First-principles data

In2Ga2P3As (Amm2, #38), neutral point defect O_i, supercell size: 32 atoms; N12-SX; computed largest gap near E_F 1.715 eV; computed HOMO-LUMO energy gap ΔE_HL 1.715 eV
CdTe (P42/mnm); WC; computed largest gap near E_F 0.677 eV; computed HOMO-LUMO energy gap ΔE_HL 0.677 eV; vs experimental value: CdTe (phase not stated): band gap 1.5 eV (bulk crystal)
Ca3GeN3 (R-3, #148), point defect P_N, 1 of 12 replaced; LDA; computed largest gap near E_F 0.703 eV; computed HOMO-LUMO energy gap ΔE_HL 0.703 eV
LaTiNbO6 (C2, #5), point defect F_O (site 2 of 6), 1 of 24 replaced; HSEsol; computed largest gap near E_F 3.307 eV; computed HOMO-LUMO energy gap ΔE_HL 1.709 eV; net spin magnetic moment per cell 1 μB; maximum site-projected spin moment 0.562 μB
CdRhF6 (R-3), neutral O interstitial, 32-atom cell; r2SCAN; computed largest gap near E_F 1.524 eV; computed HOMO-LUMO energy gap ΔE_HL 0.406 eV
Ge2MgSb7Te14 (Cm), far pair; rVV10 (remark: doubtful: the cells may differ in a second way, such as a distortion that only some of them made, so their differences needn't come from the stated change); computed largest gap near E_F 0.330 eV
Ba2In2O5 (Ima2), S substituting for O (site 2 of 3), 1 in 20; DD-RSH-CAM; computed largest gap near E_F 3.172 eV; computed HOMO-LUMO energy gap ΔE_HL 3.172 eV; vs experimental value: Ba2In2O5 (Ima2): optical gap 2.94 eV (at an unstated temperature, by diffuse reflectance spectroscopy, on a polycrystal)
InGa3Sb4 (P3m1, #156); M05-2X; computed largest gap near E_F 2.596 eV; computed HOMO-LUMO energy gap ΔE_HL 2.596 eV; vs experimental value: Ga0.75In0.25Sb (alloy, F-43m): band gap 0.5 eV (polycrystal, 300 K, electrical and optical)
tetragonal SrHfO3, point defect Ag_Sr, 1 of 6 replaced; PBEsol; computed largest gap near E_F 3.288 eV; computed HOMO-LUMO energy gap ΔE_HL 0.000 eV; vs experimental value: undoped SrHfO3 (cubic perovskite, Pm-3m): band gap 6.1 eV
Cu2ZnSnS4 (Pmn21); r2SCAN50 (remark: doubtful); computed largest gap near E_F 3.960 eV
rutile SnO2, point defect Ge_O, x_Ge = 6.25%; r2SCANh; computed largest gap near E_F 0.988 eV; computed HOMO-LUMO energy gap ΔE_HL 0.824 eV; vs experimental value: SnO2 (P42/mnm): band gap 3.7 eV (n-type)
Na2H6N4C4O5F (Cm), close pair; LDA; computed largest gap near E_F 2.133 eV; computed HOMO-LUMO energy gap ΔE_HL 2.133 eV
wurtzite-stannite Cu2HgSiS4, point defect Mn_Si, 1 of 4 replaced; r2SCAN; computed largest gap near E_F 0.491 eV; computed HOMO-LUMO energy gap ΔE_HL 0.000 eV
Cs5CuSb2 (R-3m), neutral Sb vacancy, 32-atom cell; HSE06; computed largest gap near E_F 0.493 eV; net spin magnetic moment per cell 1 μB; maximum site-projected spin moment 0.058 μB
BaHAt (P4/nmm), neutral H vacancy, 24-atom cell; r2SCAN; computed largest gap near E_F 1.921 eV; computed HOMO-LUMO energy gap ΔE_HL 0.985 eV
RbH2OF (Pnma, #62), point defect Br_F, 1 of 8 replaced; HSE06; computed largest gap near E_F 6.225 eV; computed HOMO-LUMO energy gap ΔE_HL 6.225 eV
InGa3P3Sb (Pmm2, #25), neutral point defect V_In, supercell size: 32 atoms; r2SCAN; computed largest gap near E_F 0.528 eV; computed HOMO-LUMO energy gap ΔE_HL 0.000 eV
YGe2TaO8 (I-4m2, #119), point defect S_O (site 1 of 2), x_S = 12.5%; DSH; computed largest gap near E_F 4.412 eV; computed HOMO-LUMO energy gap ΔE_HL 4.412 eV
Mg2Si (Fm-3m), Nb substituting for Mg, 6.25% Nb; LDA; computed largest gap near E_F 0.201 eV; computed HOMO-LUMO energy gap ΔE_HL 0.000 eV; vs experimental value: undoped Mg2Si (Fm-3m): band gap 0.78 eV (0 K)
MgCd4S5 (I-4, #82); r2SCAN; computed largest gap near E_F 1.994 eV; computed HOMO-LUMO energy gap ΔE_HL 1.994 eV
alpha′-Ga2S3 (Cc, #9); LDA; computed largest gap near E_F 1.699 eV; computed HOMO-LUMO energy gap ΔE_HL 1.699 eV; vs experimental value: band gap 3.4 eV
CuBiSeTe, neutral point defect Se_Cu in a sheet, supercell size: 32 atoms; HSE06 (remark: doubtful: the moment doesn't fit the electron count, so bands are partly filled on this k-mesh); computed largest gap near E_F 0.245 eV; computed HOMO-LUMO energy gap ΔE_HL 0.000 eV; net spin magnetic moment per cell 0.500 μB; maximum site-projected spin moment 0.069 μB
B-Ta2O5 (C2/c), Mo substituting for Ta, 12.5% Mo; HSE06 (remark: doubtful); computed largest gap near E_F 2.094 eV; vs experimental value: undoped Ta2O5 (orthorhombic): band gap 4.1 eV
In2Al4P5As (P3m1, #156), point defect Sn_In (site 1 of 2), x_Sn = 25%; HSE06 (remark: doubtful: the moment doesn't fit the electron count, so bands are partly filled on this k-mesh); computed largest gap near E_F 0.669 eV; computed HOMO-LUMO energy gap ΔE_HL 0.000 eV; net spin magnetic moment per cell 0.556 μB; maximum site-projected spin moment 0.104 μB
chalcopyrite CuGaTe2, point defect Sn_Te, 1 of 16 replaced; HSE06; computed largest gap near E_F 0.532 eV; computed HOMO-LUMO energy gap ΔE_HL 0.000 eV; vs experimental value: undoped CuGaTe2 (chalcopyrite, I-42d): band gap 1.2 eV (300 K)
HfO2 (P42/nmc, #137), vanadium replacing Hf, x_V = 6.25%; B1WC; computed largest gap near E_F 2.406 eV; computed HOMO-LUMO energy gap ΔE_HL 2.406 eV; net spin magnetic moment per cell 1 μB; maximum site-projected spin moment 0.940 μB; vs experimental value: undoped HfO2 (phase not stated): band gap 5.8 eV
AlB2PAs2 (Imm2, #44); PBE0; computed largest gap near E_F 1.993 eV; computed HOMO-LUMO energy gap ΔE_HL 1.993 eV
Zn6S4SeTe (Cm, #8), neutral point defect V_S (site 2 of 4), supercell size: 36 atoms; PBEsol; computed largest gap near E_F 1.278 eV; computed HOMO-LUMO energy gap ΔE_HL 1.278 eV
GeBi2Te4 (R-3m), Lu substituting for Bi, 1 in 8; rVV10; computed largest gap near E_F 0.732 eV; computed HOMO-LUMO energy gap ΔE_HL 0.732 eV; vs experimental value: undoped GeBi2Te4 (R-3m): band gap 0.2 eV
Sc2C3N6 (R-3c, #167), point defect B_C, 1 of 12 replaced; DD-RSH-CAM; computed largest gap near E_F 3.284 eV; computed HOMO-LUMO energy gap ΔE_HL 2.586 eV; net spin magnetic moment per cell 1 μB; maximum site-projected spin moment 0.283 μB
SrAl2Te4 (Cccm, #66); revM06; computed largest gap near E_F 3.698 eV; computed HOMO-LUMO energy gap ΔE_HL 3.698 eV
K3ScCl6 (R-3, #148), point defect Ti_Sc, 1 of 4 replaced; r2SCANh (remark: doubtful); computed largest gap near E_F 2.297 eV